First-principles data

DFT-PBE predicts that YSc4N5 [Immm] has an a-axis length of 3.248 Å, a unit-cell edge length b of 4.616 Å, a c lattice constant of 16.27 Å, a calculated density of 4.612 g/cm3, a mean nearest-neighbour (NN) spacing of 2.260 Å and an average nearest-neighbor distance around Sc (CN = 6) of 2.290 Å. DFT-PBEsol gives a Zn atom occupying an Al lattice site (ZnAl) in tetragonal barium aluminum tantalate [#123] (1-in-4 replacement) an a-axis length of 4.007 Å, a c lattice constant of 8.155 Å, an average distance from the impurity site to the 6 nearest atoms of 2.163 Å and a ΔV/V (per-atom volumes) of 2.034 %. DFT-PBEsol gives a B atom occupying a Si lattice site (BSi) (site 10 of 11) in orthorhombic GeSi15 [#38] (1-in-30 replacement) an a-axis length of 3.812 Å, a unit-cell edge length b of 7.616 Å, a c lattice constant of 21.70 Å, an average distance from the impurity site to the 4 nearest atoms of 2.071 Å and a ΔV/V (per-atom volumes) of -2.959 %. DFT-PBEsol predicts that tetragonal magnesium chromite [#141] has an a-axis length of 5.927 Å and a c lattice constant of 8.109 Å. When it is measured, a = 5.896, c = 8.321 Å (10 K, high-resolution neutron powder diffraction). DFT-PBE predicts that tetragonal CaCdO2 [#123] (+3.6% biaxial strain in the (001) plane) has an a-axis length of 3.521 Å and a c lattice constant of 4.668 Å. DFT-r2SCAN gives trigonal Cd3SSeTe [#156] an a-axis length of 4.381 Å and a c lattice constant of 21.46 Å. DFT-PBEsol gives a substitutional B impurity (BC) in tetragonal carbon [#141] (biaxial ε∥ = -1% on (001), 6.25% B) an a-axis length of 2.490 Å, a c lattice constant of 3.595 Å, an average distance from the impurity site to the 4 nearest atoms of 1.565 Å and a ΔV/V (per-atom volumes) of 1.008 %. DFT-PBEsol predicts that Ta substituting for Mo (next to 6 Mo and 2 W) in WMo3 [Immm] (3.7% Ta) has an a-axis length of 3.140 Å, a unit-cell edge length b of 4.444 Å, a c lattice constant of 8.886 Å, an average distance from the impurity site to the 8 nearest atoms of 2.740 Å and a ΔV/V (per-atom volumes) of 0.368 %. DFT-PBEsol predicts that a substitutional Ag impurity (AgGe) (site 1 of 2) in hexagonal germanium [#194] (1-in-36 replacement) (remark: doubtful: the cells may differ in a second way, such as a distortion that only some of them made, so their differences needn't come from the stated change) has an a-axis length of 2.966 Å, a c lattice constant of 9.689 Å, an average distance from the impurity site to the 12 nearest atoms of 3.004 Å and a ΔV/V (per-atom volumes) of -0.085 %. DFT-PBE predicts that zinc-blende gallium arsenide [#216] has an a-axis length of 5.748 Å, a calculated density of 5.060 g/cm3, a mean nearest-neighbour (NN) spacing of 2.489 Å and an average nearest-neighbor distance around As (CN = 4) of 2.489 Å. Experimentally, GaAs (F-43m) has a = 5.653 Å (zincblende, 300 K) and a density of 5.32 g/cm³ (zincblende, 300 K). DFT-PBEsol predicts that orthorhombic Ag3Sb [#59] (+2% biaxial strain in the (010) plane) has an a-axis length of 4.893 Å, a unit-cell edge length b of 5.790 Å and a c lattice constant of 5.356 Å. As measured, Ag3Sb (Pmmn) has a = 4.85, b = 5.99, c = 5.24 Å (diffraction, on the paper's own axes). DFT-PBE gives monoclinic Sn4S5Se2Te [#8] an a-axis length of 13.10 Å, a unit-cell edge length b of 7.677 Å and a c lattice constant of 7.645 Å. DFT-PBE gives tetragonal IrPtAl2 [#123] an a-axis length of 2.898 Å, a c lattice constant of 6.805 Å, a calculated density of 12.82 g/cm3, a mean nearest-neighbour (NN) spacing of 2.639 Å and a min. internuclear distance of 2.614 Å. DFT-PBEsol gives cubic rubidium hexabromoantimonate(IV) [#225] an a-axis length of 10.62 Å. When Rb2SbBr6 (Fm-3m) is measured, a = 10.67 Å (K2PtCl6 type). DFT-r2SCAN gives rhombohedral Hf3ZrMo2N6 [#146] an a-axis length of 5.245 Å, a c lattice constant of 17.21 Å, a calculated density of 10.96 g/cm3, a mean nearest-neighbour (NN) spacing of 2.242 Å and an average nearest-neighbor distance around Mo (CN = 6) of 2.251 Å. DFT-PBE gives rhombohedral zinc metasilicate [#155] an a-axis length of 4.970 Å and a c lattice constant of 12.90 Å. DFT-PBE gives a Zn atom occupying a Ga lattice site (ZnGa) (site 1 of 2) in monoclinic GaAlAs2 [#5] (16.7% Zn substitution) an a-axis length of 12.87 Å, a unit-cell edge length b of 5.746 Å, a c lattice constant of 8.103 Å, an average distance from the impurity site to the 4 nearest atoms of 2.470 Å and a ΔV/V (per-atom volumes) of -0.401 %. DFT-PBE gives a F atom occupying an O lattice site (FO) in rhombohedral Ba2LaSbO6 [#148] (1-in-24 replacement) an a-axis length of 6.223 Å, a c lattice constant of 15.12 Å and a ΔV/V (per-atom volumes) of 1.747 %. DFT-PBE predicts that tetragonal LaIrGe3 [#107] has an a-axis length of 4.474 Å, a c lattice constant of 10.17 Å, a calculated density of 8.954 g/cm3, a mean nearest-neighbour (NN) spacing of 2.610 Å and a min. internuclear distance of 2.420 Å. When LaIrGe3 (I4mm) is measured, a = 4.434 Å (single crystal, 300 K, single-crystal X-ray diffraction). DFT-PBEsol gives Pd3Ni3GeSi2 [P-6] an a-axis length of 6.150 Å and a c lattice constant of 3.462 Å. DFT-PBE gives a N atom occupying an O lattice site (NO) in tetragonal manganese dioxide [#102] (1-in-24 replacement) an a-axis length of 4.446 Å, a c lattice constant of 2.862 Å, an average distance from the impurity site to the 3 nearest atoms of 1.866 Å and a ΔV/V (per-atom volumes) of 0.044 %. PBE+D3(BJ) gives Bi substituting for Te (site 5 of 5) in CuSb2GaTe5 [P3m1] (1 in 20) an a-axis length of 4.132 Å, a c lattice constant of 16.30 Å, an average distance from the impurity site to the 3 nearest atoms of 3.016 Å and a ΔV/V (per-atom volumes) of 0.106 %. PBE+D3(BJ) gives monoclinic platinum ditelluride [#12] an a-axis length of 7.016 Å, a unit-cell edge length b of 4.051 Å, a c lattice constant of 5.087 Å, a calculated density of 10.34 g/cm3, a mean nearest-neighbour (NN) spacing of 2.705 Å and an average nearest-neighbor distance around Pt (CN = 6) of 2.705 Å. Experiment gives PtTe2 (moncheite, P-3m1) a density of 10.16 g/cm³. DFT-PBEsol predicts that a Fe atom occupying a Zn lattice site (FeZn) (site 1 of 2) in trigonal MgZnO2 [#156] (1-in-8 replacement) has an a-axis length of 3.266 Å, a c lattice constant of 10.31 Å, an average distance from the impurity site to the 4 nearest atoms of 1.970 Å and a ΔV/V (per-atom volumes) of 0.318 %. DFT-PBEsol predicts that Sb substituting for Si (4-fold site) in ZrNiGeSi [Pm] (25% Sb) has an a-axis length of 6.155 Å, a unit-cell edge length b of 3.104 Å, a c lattice constant of 6.733 Å, an average distance from the impurity site to the 4 nearest atoms of 2.563 Å and a ΔV/V (per-atom volumes) of 4.458 %. DFT-PBEsol predicts that B substituting for N (next to 3 Mo and 3 W) in TaWMo2N4 [P3m1] (25% B) has an a-axis length of 2.883 Å, a c lattice constant of 11.53 Å, an average distance from the impurity site to the 6 nearest atoms of 2.220 Å and a ΔV/V (per-atom volumes) of 2.994 %. DFT-r2SCAN predicts that monoclinic lanthanum yttrium oxide [#12] has an a-axis length of 13.58 Å, a unit-cell edge length b of 3.836 Å, a c lattice constant of 6.538 Å, a calculated density of 6.087 g/cm3, a mean nearest-neighbour (NN) spacing of 2.301 Å and an interaxial angle β in the conventional cell of 117.9 deg. DFT-r2SCAN gives a Ta atom occupying a Ti lattice site (TaTi) (site 2 of 2) in orthorhombic Ti4Si3Ge [#69] (1-in-16 replacement) an a-axis length of 7.272 Å, a unit-cell edge length b of 7.573 Å, a c lattice constant of 8.649 Å, an average distance from the impurity site to the 12 nearest atoms of 2.788 Å and a ΔV/V (per-atom volumes) of 0.614 %. DFT-PBE gives a Te atom occupying a P lattice site (TeP) in tetragonal Sc2PBr3 [#123] (1-in-4 replacement) an a-axis length of 5.471 Å, a c lattice constant of 5.313 Å, an average distance from the impurity site to the 4 nearest atoms of 2.971 Å and a ΔV/V (per-atom volumes) of 3.556 %. DFT-r2SCAN predicts that tetragonal Hf3Ge2 [#127] has an a-axis length of 7.103 Å and a c lattice constant of 3.696 Å. In experiments on it, a = 7.06, c = 3.72 Å (U3Si2 type). DFT-PBEsol predicts that a Sb atom occupying a Se lattice site (SbSe) in tetragonal BiCuSeO [#129] (1-in-8 replacement) has an a-axis length of 3.901 Å, a c lattice constant of 9.065 Å, an average distance from the impurity site to the 4 nearest atoms of 2.582 Å and a ΔV/V (per-atom volumes) of 2.143 %. DFT-PBE gives a Nb atom occupying a Ti lattice site (NbTi) in δ-titanium nitride (1-in-16 replacement) an a-axis length of 4.261 Å, an average distance from the impurity site to the 6 nearest atoms of 2.171 Å and a ΔV/V (per-atom volumes) of 0.869 %.